Task: estimate the PBEsol result for orthorhombic CdHgTe2 in Pmc21 (ε_[100] = +1.2%, uniaxial).
Answer: V/N 34.6 Å³/atom

Q: What does r2SCAN give for rhombohedral CdHgSSe in R3m?
A: The calculated smallest direct gap is 0.178 eV.

Task: estimate the PBE result for cubic MgMn4O8 in F-43m.
Answer: DOS near EF (about ±0.4 eV) 0.362 states/eV per atom, spin polarization near the Fermi level -88.34 % and highest spin moment of any atom 2.378 μ_B

Q: What does SevenNet-l3i5 (machine-learned potential) give for cubic SnO2 in Fd-3m?
A: The V/N is 29.8 Å³/atom.
As measured, SnO2 (P42/mnm) has a volume of 11.97 Å³/atom (diffraction).

Task: estimate the PET-MAD-S 1.6+D3(BJ) (machine-learned potential) result for hexagonal Ge3Si3N8 in P-6 ((0001) biaxial strain, ε∥ = +3%, ε⊥ = 0).
Answer: strain-induced change in total energy 31.10 meV/atom and mean in-plane stress (negative in compression) 14.10 GPa

Task: estimate the PET-OMat-S (machine-learned potential) result for monoclinic Ga6AlSb7 in Cm.
Answer: V/N 30.0 Å³/atom

Task: estimate the PBE result for rhombohedral V6GaSn4 in R-3m.
Answer: calculated k-mesh bandgap (can be wider than the actual bandgap, values under 0.1 eV given as 0) 0.00 eV

Q: What does PBEsol give for C15 SrIr2 (+1% biaxial strain parallel to (001))?
A: The density is 13.90 g/cc, the average nearest-neighbor distance is 2.851 Å, the shortest Sr–X distance (X in the first shell) is 3.148 Å, the longest Sr–X distance (X = first-shell neighbor) is 3.322 Å and the strain along the (001) plane normal is -1.112 %.

Q: What does PBE+D3(BJ) give for trigonal GaB5N4P2 in P3m1?
A: The DOS near EF (about ±0.4 eV) is 0.071 states/eV per atom.

Q: What does PBE+D3(BJ) give for monoclinic HfSnS4 in P2/m (remark: without LO-TO splitting)?
A: The top zone-centre optical mode is 325 cm^-1.

Q: What does MACE-MPA-0 (machine-learned potential) give for La2Ni8InGa in P-6m2?
A: The V/N is 15.6 Å³/atom.

Q: What does MS2 give for trigonal MgCdZn8O10 in P3m1 (ε_[1-100] = +2%, uniaxial)?
A: The calculated smallest direct gap is 0.296 eV.

Q: What does LDA give for WMoS2Se2 in P-6m2 (-4.5% biaxial strain in the (0001) plane, other dimensions held)?
A: The calculated band gap Eg is 0.71 eV.
Experiment gives WMoS2Se2 (alloy, P63/mmc) an optical gap of 1.74 eV (nanostructure, UV-Vis absorbance).

Task: estimate the PBE result for BaSrRu2O6 in Amm2 (remark: doubtful).
Answer: net magnetic moment μ 0.10 μB/atom

Q: What does PBE give for L21 Ni2ScIn?
A: The V/N is 15.5 Å³/atom.

Q: What does PBE+D3 give for rhombohedral InBP2 in R3m?
A: The D(EF) is 0.046 states/eV per atom.

Task: estimate the LDA result for a sheet of SnGeSSe (+2% biaxial strain in its plane) (remark: doubtful).
Answer: ionisation energy 5.08 eV

Task: estimate the SevenNet-l3i5+D3(BJ) (machine-learned potential) result for cubic CaZrO3 in Pm-3m.
Answer: V/N 14.2 Å³/atom
As measured, it has a volume of 12.99 Å³/atom (diffraction).

Task: estimate the PBEsol result for orthorhombic Sn2GeSiO8 in Cmmm.
Answer: electron band mass 0.23 m_0

Task: estimate the HSE06@PBE result for 2H-GaP.
Answer: calculated smallest direct gap 2.030 eV
When GaP (P63mc) is measured, the band gap is 2.19 eV (nanostructure, film, 10 K, photoluminescence excitation).

Q: What does PBE give for VNbN2 in P-6m2 (+1% biaxial strain in the (11-20) plane)?
A: The lattice parameter a is 2.911 Å, the c-axis length is 5.414 Å, the density is 7.242 g/cc, the average nearest-neighbor distance is 2.126 Å, the shortest N–X distance (X in the first shell) is 2.102 Å and the longest N–X distance (X = first-shell neighbor) is 2.206 Å.

Q: What does MACE-MPA-0 (machine-learned potential) give for tetragonal ScNbSn4 in I422?
A: The B0 is 61 GPa.

Q: What does PBE+D3(BJ) give for rhombohedral InBi3Te3 in R3m (+2% biaxial strain parallel to (0001))?
A: The strain-induced change in total energy is 2.227 meV/atom and the mean in-plane stress (negative in compression) is 0.447 GPa.

Q: What does HSE06 give for tetragonal BaCd2PAs in P4mm?
A: The calculated band gap Eg is 0.99 eV.

Task: estimate the PBE result for CuAu-I ordered InGaAs2 in P-4m2 (-0.75% biaxial strain in the (001) plane).
Answer: frequency of the lowest Γ-point optical mode (negative values denote imaginary frequencies) 58.00 cm^-1

Q: What does LAK give for tetragonal SrTiO3 in P4mm (remark: doubtful)?
A: The V/N is 12.3 Å³/atom.
In the lab, SrTiO3 (Pm-3m) shows a volume of 11.91 Å³/atom (diffraction).

Task: estimate the PBE+U result for cubic Ba2CoReO6 in Fm-3m.
Answer: highest spin moment of any atom 2.313 μ_B

Task: estimate the LDA result for Sr2ZrSnO6 in I4/m (+0.8% uniaxial strain along [001]).
Answer: strain-induced change in total energy 0.788 meV/atom and uniaxial stress (tension positive) 2.340 GPa

Q: What does PW91 give for w-InN (-1% biaxial strain parallel to (11-20))?
A: The frequency of the lowest Γ-point optical mode (negative values denote imaginary frequencies) is 75.92 cm^-1.

Task: estimate the PBE result for Ni2InSb in Fm-3m (at 8 GPa).
Answer: DOS near EF (about ±0.2 eV) 0.471 states/eV per atom and avg. Fermi velocity vF 4.674 10⁵ m/s

Q: What does PET-MAD-S 1.6 (machine-learned potential) give for Pd2Cd in P63/mmc?
A: The frequency of the lowest Γ-point optical mode (negative values denote imaginary frequencies) is -59.95 cm^-1.

Task: estimate the rVV10 result for InBaPI2 in P-6m2 (at 6 GPa).
Answer: lattice parameter a 4.201 Å, c-axis length 11.38 Å, density 5.129 g/cc, average nearest-neighbor distance 2.950 Å and average distance from the In site to its 3 nearest neighbors 2.425 Å